Computed values

Within DFT (r2SCAN), cubic ZnCo<sub>2</sub>Ti (Fm-3m, no. 225) is found to have an atomic volume of 12.2 A^3/atom.
Within DFT (r2SCAN), orthorhombic Ga<sub>4</sub>PdRhY<sub>2</sub> (Amm2, no. 38) is found to have an atomic volume of 18.2 A^3/atom.
hexagonal SnAuY (P6<sub>3</sub>mc, no. 186) was studied in DFT (r2SCAN), where its atomic volume equals 23.5 A^3/atom. In the lab, it shows a volume of 22.87 Å³/atom (diffraction).
Within r²SCAN+rVV10, monoclinic TlRbSiSeS<sub>2</sub> (C2/m, no. 12) is found to have an atomic volume of 28.7 A^3/atom.
Within DFT (r2SCAN), hexagonal Au<sub>7</sub>Ag<sub>2</sub> (P-62m, no. 189) is found to have an atomic volume of 17.6 A^3/atom.
monoclinic RuSe<sub>2</sub> (C2/m, no. 12) was studied in r²SCAN+rVV10, where its atomic volume equals 20.6 A^3/atom. When RuSe2 (Pa-3) is measured, the volume is 17.42 Å³/atom (diffraction).
Na3Rh2VS6 (C2/m) was studied in DFT (r2SCAN), where its atomic volume equals 17.8 A^3/atom.
Yb3Pd4 (R-3) was studied in DFT (r2SCAN), where its atomic volume equals 20.1 A^3/atom.
tetragonal Al<sub>2</sub>Pd<sub>9</sub>Sb (P4/mmm, no. 123) was studied in DFT (r2SCAN), where its atomic volume equals 15.1 A^3/atom.
tetragonal NiCo<sub>2</sub>P (I-4, no. 82) was studied in DFT (r2SCAN), where its atomic volume equals 10.7 A^3/atom.
CaLaNiPd (Amm2) was studied in DFT (r2SCAN), where its atomic volume equals 23.3 A^3/atom.
monoclinic Cr<sub>2</sub>Ca<sub>2</sub>O<sub>7</sub> (C2/m, no. 12) was studied in r²SCAN+U, where its atomic volume equals 14.5 A^3/atom.
V2Pd9Zn (P4/mmm) was studied in DFT (r2SCAN), where its atomic volume equals 14.5 A^3/atom.
rhombohedral Al<sub>2</sub>MgO<sub>4</sub> (R3m, no. 160) was studied in DFT (r2SCAN), where its atomic volume equals 9.4 A^3/atom. Experimentally, Al2MgO4 (Fd-3m) has a volume of 9.42 Å³/atom (diffraction).
Within DFT (r2SCAN), La3Ir2Pd2Sn4 (Immm) is found to have an atomic volume of 24.2 A^3/atom.
tetragonal In<sub>2</sub>MnF<sub>4</sub> (I4/mmm, no. 139) was studied in r²SCAN+U, where its atomic volume equals 17.3 A^3/atom.